## Bi2S2Te (R-3m)
r2SCAN+D3(BJ) results
volume: 29 Å³/atom

## chalcopyrite cadmium silicon arsenide (I-42d)
SevenNet-l3i5 (machine-learned potential) results
volume: 25 Å³/atom

## Pt7AlGe2 (I4/mmm)
PBEsol results
volume: 16 Å³/atom

## β-magnesium silver antimonide (P4/nmm)
r2SCAN+D3(BJ) results
volume: 22 Å³/atom
observed: MgAgSb (I-4c2): volume 22.27 Å³/atom (diffraction)

## Cs2GeBr3Cl2I (Cm)
mBEEF results
volume: 38 Å³/atom

## ScPt5Sb (P4/mmm)
MACE-MPA-0 (machine-learned potential) results
volume: 18 Å³/atom

## MoWRe2S4Te4 (Cm)
rVV10 results
volume: 22 Å³/atom

## CaY2As2 (P4/mbm)
r2SCAN results
volume: 25 Å³/atom

## PtPd6Ag (P4/mmm)
PBEsol results
volume: 15 Å³/atom

## CsNa5As2 (P3m1)
PET-OMAD-S+D3(BJ) (machine-learned potential) results
volume: 27 Å³/atom

## MgTa2Se2S2 (Pnnm)
SOGGA results
volume: 19 Å³/atom

## CsIBr2 (cesium dibromoiodide) (R-3m)
r2SCAN results
volume: 41 Å³/atom

## CdZnGe2O6 (C2/c)
SevenNet-0 (machine-learned potential) results
volume: 14 Å³/atom

## Cu2Ag4Au2Al (Cm)
EAM (force field) results
volume: 16 Å³/atom

## NaAgZnSnS4 (I-4)
r2SCAN0 results
volume: 24 Å³/atom

## Hf3Pd2NiGaAl2 (Amm2)
PBEsol results
volume: 16 Å³/atom

## CoCrP2 (P2_1/m)
PET-OMat-S (machine-learned potential) results
volume: 12 Å³/atom

## Co3NiCu3 (Fmm2)
PBEsol results
volume: 11 Å³/atom

## In2GaSb3 (C2/m)
r2SCAN results
remark: doubtful: it relaxed to a cell whose proportions differ from the given one's by over 8%
volume: 28 Å³/atom

## HfTaGe (I4/mmm)
MACE-MPA-0 (machine-learned potential) results
volume: 18 Å³/atom

## perovskite YGaO3 (Pnma)
MACE-MPA-0+D3(BJ) (machine-learned potential) results
volume: 11 Å³/atom

## CaHfN2 (R-3m)
r2SCAN+D3(BJ) results
volume: 13 Å³/atom

## Ti4MnCo (P2/m)
r2SCAN results
volume: 14 Å³/atom

## NiCu5 (C2/m)
PBEsol results
volume: 11 Å³/atom

## Ta2MoZnGa (Pmc2_1)
PBEsol results
volume: 16 Å³/atom

## In2GaTeSe2 (Cm)
rVV10 results
volume: 31 Å³/atom

## GaAlP2 (P2/m)
r2SCAN+D3(BJ)-ATM results
volume: 21 Å³/atom

## MgTi2O4 (Cmcm)
SevenNet-l3i5 (machine-learned potential) results
volume: 10 Å³/atom

## Ba2HgAsSb (P2_1/m)
PET-OMat-S (machine-learned potential) results
volume: 38 Å³/atom

## Hf3VN4 (Pm-3m)
SevenNet-l3i5 (machine-learned potential) results
remark: not the ground state
volume: 11 Å³/atom

## Y6Al2N (Fm-3m)
PET-MAD-S 1.6 (machine-learned potential) results
volume: 25 Å³/atom

## InAlBAs3 (Pm)
HSE06 results
volume: 21 Å³/atom